Compound	Symmetry	System	Method	Remark	Result	measured
MgCdS₂	P3m1	-	LAK	-	mean atomic volume 24.6 Å^3/atom	-
Mn4HgSeTe4	I-4	-	MS0	not the ground state	net magnetization 2.00 μB per atom	-
Ti3AuZn2	P4mm	-	DFT-r2SCAN	-	mean atomic volume 15.9 Å^3/atom	-
Fe₃Sn₂Pb	P-6m2	-	DFT-PBEsol	-	speed of sound (shear waves, polycrystal) 2.365 km s⁻¹; θD from the mean sound velocity 300.0 K	-
LaTaN₂O	Pmc2₁	-	DD-RSH-CAM	-	calculated Eg^dir 2.665 eV	LaTaN2O (alloy, Imma): band gap = 2.0 eV (optical measurement)
monoclinic CaGe₂O₅	-	-2% uniaxial strain parallel to [010]	DFT-HSE06	-	calculated band-gap energy 4.75 eV	-
Sr₆SbAs₂Br₃	C2/m	-	PET-OMat-S+D3(BJ) (machine-learned potential)	-	VRH shear modulus G 17.41 GPa; aggregate Young's modulus Y (VRH) 43.15 GPa; maximum zone-centre vibrational frequency of the computational cell 164.0 cm-1; ΔH_mix relative to Sr₂SbBr (R-3m) and Sr₂AsBr (R-3m) 4.029 meV/atom; Poisson's ratio (Hill) 0.239; polycrystalline longitudinal sound velocity 3.440 km s⁻¹	-
TiTe3	P4/mmm	-	DFT-PBEsol	-	minimum optical phonon frequency ω_min at the Γ point (imaginary modes negative) 49.19 cm-1	-
Sr₂MgZn	P4/mmm	+2.25% shear, axes [100] and [001]	HISS	without LO-TO splitting	highest-frequency Γ mode without LO–TO splitting 165 cm-1	-
AlBNP	P3m1	-3% uniaxial strain parallel to [1-100]	DFT-PBEsol	-	minimum optical phonon frequency ω_min at the Γ point (imaginary modes negative) 175.6 cm-1; lattice thermal conductivity at 300 K, averaged over x, y and z 209.6 W/(m K); lattice thermal conductivity perpendicular to the c axis at 300 K 250.5 W/(m K); κph ∥ c at 300 K 127.7 W/(m K); average lattice thermal conductivity of the isotopically pure crystal at 300 K 214.4 W/(m K)	-
KIrS₂	P-3m1	-	DFT-HSE06	-	CBM effective mass 0.44 mₑ	-
Mg₂Cd₃S₄Te	R3m	-	MACE-MPA-0 (machine-learned potential)	-	E_f -0.82 eV atom⁻¹	-
TiRh2Sn	I4/mmm	-	DFT-PBEsol	-	single-crystal elastic constant C13 165.7 GPa; single-crystal elastic constant C33 312.9 GPa; single-crystal elastic constant C44 83.42 GPa; orientationally averaged unscreened plasma frequency 2.719 eV; basal-plane Drude plasma energy ħω_p 1.653 eV; c-axis Drude plasma frequency 4.089 eV	-
CsRbBr2	P-6m2	-	DFT-r2SCAN	-	static dielectric constant κ 5.0	-
HfPtPdAu	I-4m2	-	DFT-HSE06	-	bulk elastic modulus 201 GPa	-
CsKNa₂S₂	P4mm	-	PET-OMat-S (machine-learned potential)	-	mean atomic volume 29.2 Å^3/atom	-
W3N2	R-3m	-	DFT-HSE06	-	density of states within about 0.2 eV of the Fermi energy 0.377 states/eV per atom	-
Na₂Li₂BaP₂	R-3m	-	DFT-HSE06	-	mean atomic volume 22.2 Å^3/atom	-
BaTaNbO6	Cm	+1.5% uniaxial strain along [001]	DFT-r2SCAN	-	strain energy 1.318 meV/atom; stress along the uniaxial loading direction (positive for tension) 1.747 GPa	-
Ag₂HgCl₂Br₂	C2	-	DFT (LDA)	-	calculated Eg^dir 1.051 eV	-
Cs2MgPbTe4	I-42m	-	LDA (VWN)	-	calculated Eg^dir 0.648 eV	-
Cu4Ni2Sn3Sb3	R32	+1% biaxial strain in the (11-20) plane	PET-OMat-S (machine-learned potential)	-	strain energy 1.234 meV/atom; mean in-plane stress σ∥ (positive = tensile) 1.082 GPa	-
Sr4Au2AsP	P2/m	on the lattice of Ba4Au2AsP	DFT-HSE06	-	average nearest-neighbor distance 3.256 Å; average Sr-site bond length (6 nearest neighbors) 3.387 Å	-
RhNiAg₄	Pmmm	at the lattice parameters of RhPdAg₄	PBEsol+SOC	-	net magnetization 0.09 μB per atom	-